Q: What does DFT (PBEsol) give for chalcopyrite ZnGeP2 (I-42d) (-1% biaxial strain in the (001) plane)?
A: The energy relative to the unstrained cell is 1.689 meV/atom and the mean in-plane stress, positive in tension is -1.392 GPa.

Experimentally, AlN (P63mc) at ambient pressure has a refractive index of 2.15 (infrared).
Task: estimate the HSE06+BSE result for AlN (Fm-3m) (at 20 GPa).
Answer: refractive index at 589 nm with excitons 2.331

Task: estimate the DFT-LDA result for CoMnZn4 (P4/mmm) (-3% uniaxial strain along [100], other dimensions held) (remark: doubtful).
Answer: spin polarisation near the Fermi level -14.24 %

Q: What does HSE06 hybrid DFT give for Ag2CdGeS4 (I-42m) (+2% uniaxial strain along [100])?
A: The volume is 23.3 Å³/atom.

Q: What does MACE-MPA-0 (machine-learned potential) give for Ca2MgSe3 (Cc)?
A: The volume is 32.7 Å³/atom.

Task: estimate the PET-OMat-S (machine-learned potential) result for Li2NaP (Fm-3m).
Answer: shear modulus (Hill average) 26.56 GPa, Young's modulus (Hill average) 65.07 GPa, elastic constant C11 69.59 GPa, elastic constant C12 24.40 GPa, elastic constant C44 29.58 GPa and Poisson's ratio (Hill average) 0.225

Task: estimate the DFT (PBEsol) result for B2GaNP2 (P3m1).
Answer: hole mass (harmonic mean over directions) 0.372 m_e, shear modulus (Hill average) 132.5 GPa, Young's modulus (Hill average) 314.3 GPa, elastic constant C11 368.7 GPa and elastic constant C12 70.07 GPa

In experiments on unstrained InP (zinc blende, F-43m), the highest zone-centre phonon is 302 cm⁻¹ (confocal micro-Raman).
Task: estimate the DFT-LDA result for rock salt InP (Fm-3m) (-2.25% uniaxial strain along [111], other dimensions held) (remark: without LO-TO splitting).
Answer: highest zone-center phonon frequency 192 cm-1

Task: estimate the HSE06 hybrid DFT result for In2NbO8Ta (P2).
Answer: formation energy -2.39 eV/atom

Q: What does HSE06 hybrid DFT give for HfIn4V2 (I4/mmm)?
A: The volume is 19.1 Å³/atom.

Task: estimate the DFT (PBEsol) result for As5GaIn4 (Cm).
Answer: lowest optical phonon at the zone centre (negative if imaginary) 46.77 cm⁻¹

Task: estimate the DFT (PBEsol) result for HfO8Pb2Si (I-4m2).
Answer: density 8.041 g/cm³, mean distance to the nearest neighbour 1.890 Å, lattice constant a 6.895 Å, lattice constant c 6.507 Å and mean distance from the Pb site to its first shell of neighbours 2.201 Å

Task: estimate the DFT (PBEsol) result for GeO3Sn (R3m).
Answer: formation energy -1.41 eV/atom

As measured, InS (Pnnm) has a = 4.443, b = 10.642, c = 3.94 Å (diffraction, on the paper's own axes) and a density of 5.18 g/cm³.
Q: What does r2SCAN meta-GGA give for InS (Pnnm)?
A: The lattice constant a is 4.715 Å, the lattice constant b is 10.65 Å, the lattice constant c is 3.962 Å, the density is 4.903 g/cm³, the mean distance to the nearest neighbour is 2.525 Å and the shortest distance from S to its first shell of neighbours is 2.525 Å.

Q: What does PBE0 give for KNaRbSb (F-43m)?
A: The volume is 34.8 Å³/atom.

Task: estimate the HSE06 hybrid DFT result for α-C3Mg2 (+6.75% shear strain between [001] and [010]).
Answer: calculated band gap 2.49 eV